HfZrTi2O8 (P-4m2), -2.4% biaxial strain in the (110) plane, other dimensions held
functional: AM05
calculated band gap: 2.23 eV

InGaO3 (indium gallium oxide) (#8)
functional: DFT-PBEsol
shortest Ga nearest-neighbour distance: 1.873 angstrom
maximum distance from Ga to its first-shell neighbors: 2.095 angstrom

TaW3S8 (tantalum tungsten sulfide) (#25), 8 GPa
functional: r2SCAN+D3(BJ)
maximum distance from S to its first-shell neighbors: 2.420 angstrom
volumetric strain: -9.854 %

C, atomically thin sheet, uniaxially strained in-plane by +1%, normal to a shortest lattice vector, remaining dimensions unchanged
functional: DFT-PBE
vertical distance between the top and bottom atoms: 0.000 angstrom

CoFePd3Ni3 intermetallic (#115)
functional: DFT-PBE
calculated band gap: 0.00 eV

PdNiAg2 (Pmmm), +0.8% biaxial strain in the (010) plane
functional: DFT-PBE
remark: doubtful
density of states N(E) averaged over approximately EF ± 0.2 eV: 0.980 states/eV per atom
degree of spin polarisation around EF: -57.64 %

ordered Sc2FeIn0.5Al0.5 (#47)
functional: PET-OMat-S (machine-learned potential)
bulk modulus: 88 GPa

TaNbC2 (C2/c)
functional: PET-OMAD-S (machine-learned potential)
atomic volume: 11.0 Å³/atom

GdRu2 (Fd-3m), +2.4% biaxial strain in the (001) plane
functional: WC
density of states N(E) averaged over approximately EF ± 0.2 eV: 1.093 states/eV per atom
degree of spin polarisation around EF: 14.87 %
max. atomic spin moment ms: 6.971 Bohr magnetons

GeSi3 (P-4m2), +3% biaxial strain in the (100) plane
functional: DFT-PBEsol
remark: without LO-TO splitting
highest-frequency Γ mode without LO–TO splitting: 469 cm⁻¹
experimental value: Si0.75Ge0.25 (diamond-type random alloy, Fd-3m): highest zone-centre phonon = 502 cm⁻¹ (film, 300 K, Raman scattering)

rock-salt MgO
functional: GW (G₀W₀@PBE)
calculated minimum vertical band gap: 7.640 eV
experimental value: band gap = 7.8 eV (rock-salt, approximate)

4H-SiC (#186), -2% [11-20] uniaxial strain
functional: DFT-PBEsol
calculated band gap: 1.88 eV
experimental value: unstrained SiC (4H, P63mc): band gap = 3.3 eV (indirect)

Fe3ScC (iron scandium carbide) (#221), at the lattice parameters of Fe3AlC
functional: DFT-PBEsol
⟨dNN⟩: 2.010 angstrom
avg. NN distance at the Sc site (12 neighbors): 2.625 angstrom

ordered Sc0.5Al0.5N (#123)
functional: PBEsol0
calculated minimum vertical band gap: 2.421 eV

SbGaSe2Te, atomically thin sheet
functional: DFT (r2SCAN)
remark: doubtful
VBM depth below vacuum: 4.44 eV

Nb5N6 (niobium nitride) (#193), +1.5% biaxial strain parallel to (11-20)
functional: DFT (LDA)
density of states N(E) averaged over approximately EF ± 0.4 eV: 0.290 states/eV per atom
strain energy per atom: 8.623 meV/atom
average in-plane stress (tensile positive): 8.655 GPa

ordered Mg0.2Cd0.8Se (#119)
functional: PET-OMat-S (machine-learned potential)
enthalpy of formation: -0.75 eV per atom

FeSb2 (iron antimonide) (#58)
functional: revPBE
remark: doubtful
density of states N(E) averaged over approximately EF ± 0.2 eV: 0.361 states/eV per atom

TiZr2S6 (titanium zirconium sulfide), atomically thin sheet, in-plane uniaxial ε = +2.4%, ⊥ shortest lattice translation
functional: HSE03
calculated minimum vertical band gap: 1.296 eV

Cs2LiSbCl6 (#225), 4 GPa
functional: DFT-PBEsol
lattice parameter a: 9.983 angstrom
mass density: 4.054 g/cm^3
⟨dNN⟩: 2.652 angstrom
avg. NN distance at the Sb site (6 neighbors): 2.581 angstrom

WPt2Si3 (tungsten platinum silicide) (#26)
functional: DFT (r2SCAN)
calculated band gap: 0.00 eV

CoPtB (Ima2)
functional: DFT-PBEsol
enthalpy of formation: -0.12 eV per atom

ordered Si0.5Ge0.5 (#194)
functional: optB88-vdW
remark: doubtful: it includes the strain energy of another functional's geometry
structural energy difference relative to the C2/m form: 372.1 meV/atom

CoFe2O4 (Fd-3m), +0.5% biaxial strain in the (001) plane
functional: rigid-ion Morse (force field)
strain energy per atom: 0.339 meV/atom
average in-plane stress (tensile positive): 1.041 GPa

ordered Sn0.5Si0.5O2 (#3), -1% biaxial strain parallel to (001)
functional: DFT-PBEsol
lattice parameter a: 5.695 angstrom
cell parameter along the b axis: 4.935 angstrom
unit-cell parameter c: 9.369 angstrom
mass density: 3.990 g/cm^3
⟨dNN⟩: 1.715 angstrom
shortest O nearest-neighbour distance: 1.609 angstrom

SnSi2CGe2 (#156)
functional: DFT (r2SCAN)
density of states N(E) averaged over approximately EF ± 0.2 eV: 0.243 states/eV per atom

Ba2SnTiO6 (barium tin titanium oxide) (#123), 16 GPa
functional: DFT-PBE
lattice parameter a: 3.998 angstrom
unit-cell parameter c: 7.964 angstrom
mass density: 7.008 g/cm^3
⟨dNN⟩: 2.132 angstrom
shortest O nearest-neighbour distance: 1.920 angstrom
maximum distance from O to its first-shell neighbors: 2.062 angstrom

TaSbSe5 (I4mm), at 20 GPa
functional: r2SCAN+rVV10
density of states N(E) averaged over approximately EF ± 0.2 eV: 0.525 states/eV per atom

In2O3 (R-3)
functional: SevenNet-l3i5+D3(BJ) (machine-learned potential)
enthalpy of formation: -1.57 eV per atom
experimental value: In2O3 (C-M2O3 type, Ia-3): formation enthalpy = -926 kJ/mol, or -1.92 eV/atom (298 K)

Cd3CTe (#47)
functional: PBEsol+SOC
density of states N(E) averaged over approximately EF ± 0.2 eV: 0.242 states/eV per atom

Ga2PAs (Cm), +4.5% biaxial strain in the (001) plane, other dimensions held
functional: GFN1-xTB (tight binding)
strain energy per atom: 37.86 meV/atom
average in-plane stress (tensile positive): 5.268 GPa

CuZn3O4 (copper zinc oxide) (#8)
functional: r2SCAN+D3(BJ)
density of states N(E) averaged over approximately EF ± 0.2 eV: 0.517 states/eV per atom